First-principles data

La6UO12 (space group R-3), +1% equibiaxial strain in (0001) by r2SCAN meta-GGA => unit-cell parameter a 10.58 Å, cell parameter along the c axis 9.917 Å, density 6.544 g cm⁻³, nearest-neighbor distance averaged over all atoms 2.274 Å, shortest La–neighbor distance in the first coordination shell 2.373 Å, first-shell La bond distance (max.) 2.829 Å; vs experiment: unstrained La6UO12 (R-3): a = 10.468, c = 9.982 Å (diffraction)
Ta4Al2CN (space group P-3m1) by OFR2 => theoretical electronic band gap 0.00 eV